Benchmark for alpha-Li7VN4

Lattice constant c. Calculations give 4.841 Å with DFT (r2SCAN) and 4.832 Å with DFT (PBEsol). Experiment gives 4.882 Å (diffraction).

Lattice constant a. Calculations give 6.708 Å with DFT (r2SCAN) and 6.694 Å with DFT (PBEsol). Experiment gives 6.758 Å (diffraction).

Volume. Calculations give 9.08 Å³/atom with DFT (r2SCAN). Experiment gives 9.29 Å³/atom (diffraction).